Computed values

1. hafnium vanadium nitride (HfV2N3) in P21/m: PBEsol density of states within about 0.4 eV of the Fermi level 0.495 states/eV per atom, shear modulus (Hill average) 138.9 GPa, Young's modulus (Hill average) 358.2 GPa, Poisson's ratio (Hill average) 0.290, longitudinal speed of sound in a polycrystal 7.093 km/s, transverse speed of sound in a polycrystal 3.858 km/s
2. Pt2CoAl3 in P4/mmm, on the lattice of Rh2CoAl3: PBEsol density of states within about 0.2 eV of the Fermi level 0.468 states/eV per atom, spin polarisation near the Fermi level -19.50 %, largest spin moment on one atom 0.564 μB
3. Mg3Pb4S3Se4 in R3m: HSE06 calculated band gap 0.72 eV
4. Y2S2Se in Immm: LDA (remark: doubtful) hole mass (harmonic mean over directions) 0.606 m_e
5. MnCo2Sn in Fm-3m, +0.5% biaxial strain in the (111) plane: r²SCAN density of states within about 0.2 eV of the Fermi level 0.453 states/eV per atom, mean Fermi velocity 4.727 10⁵ m/s, spin polarisation near the Fermi level 12.93 %, largest spin moment on one atom 3.478 μB, energy relative to the unstrained cell 0.761 meV/atom, mean in-plane stress, positive in tension 1.830 GPa [measured: unstrained MnCo2Sn (L2_1, Fm-3m): ordered moment 3.6 μB (for Mn)]
6. Co-Ni compound Co4Ni in Immm: PET-OMat-S (machine-learned potential) volume 10.8 Å³ per atom
7. Zn-Cu-Al compound ZnCu2Al3 in P4/mmm: PBEsol density of states within about 0.2 eV of the Fermi level 0.280 states/eV per atom
8. iron cobalt germanide (FeCo3Ge) in Cmcm, under 6 GPa pressure: r²SCAN longest distance from Ge to its first shell of neighbours 2.440 Å, change in volume -2.891 %
9. vanadium iron aluminum carbide (V3FeAl2C2) in P3m1, +2% (0001) biaxial strain, out-of-plane dimension fixed: r²SCAN density of states within about 0.2 eV of the Fermi level 0.457 states/eV per atom, spin polarisation near the Fermi level -25.02 %, largest spin moment on one atom 2.042 μB, energy relative to the unstrained cell 11.28 meV/atom, mean in-plane stress, positive in tension 7.614 GPa
10. scandium hafnium arsenide (ScHf2As) in Cmcm: MACE-MPA-0 (machine-learned potential) bulk modulus 98 GPa
11. Ta4RhFe3 in P4/mmm, +0.75% shear strain between [100] and [001]: HSE06 density of states within about 0.2 eV of the Fermi level 0.630 states/eV per atom, spin polarisation near the Fermi level 37.60 %, largest spin moment on one atom 2.692 μB
12. Sr2Ca2Si3GeN4 in Pm: HSE06 formation energy -0.66 eV per atom
13. α-cristobalite GeO2 in P41212: PBEsol (remark: doubtful: two programs disagree under PBEsol) volume 14.9 Å³ per atom [measured: GeO2 (P42/mnm): volume 9.23 Å³/atom (diffraction)]
14. zirconium sulfide (ZrS2) in P63mc, lattice fixed to that of ZrSe2: HSEsol calculated band gap 2.06 eV [measured: unstrained ZrS2 (P-3m1): band gap 1.82 eV]
15. hafnium tin platinum sulfide (HfSnPt2S8) in P2/m: PET-MAD-S 1.6 (machine-learned potential) (remark: doubtful: it includes the strain energy of another functional's geometry) formation energy -0.78 eV per atom
16. C6N6O3 in P21, under 6 GPa pressure: rVV10 mean electron effective mass 1.89 electron masses